According to hybrid DFT (HSE06), SrCu2GeS3Se (P1) has a calculated E_g of 1.94 eV.

At the BEEF-vdW level, ZrTiMnPd (P4mm) shows a calculated E_g of 0.00 eV.

According to hybrid DFT (HSE06), AgLiCdO2 (C2/m) has a calculated E_g of 1.13 eV.

At the DFT (PBEsol) level, TaNb2Sb3 (Imm2) (1.5 GPa) shows a calculated E_g of 0.00 eV.

At the PBEsol+DMFT level, HfCo2Ga (Fm-3m) (-1% uniaxial strain along [111]) shows a calculated E_g of 0.00 eV.

At the DFT (PBEsol) level, Zr8Co3Ni (P422) shows a calculated E_g of 0.00 eV.

According to HISS, ZrOsSi (P-62m) (on the lattice of ZrOsGe) has a calculated E_g of 0.00 eV. When unstrained ZrOsSi (Pnma) is measured, the band gap is 0 eV (a metal, no gap).

According to r²SCAN+D4, ordered Mg0.25Cd0.5Zn0.25O (R3m) has a calculated E_g of 0.57 eV.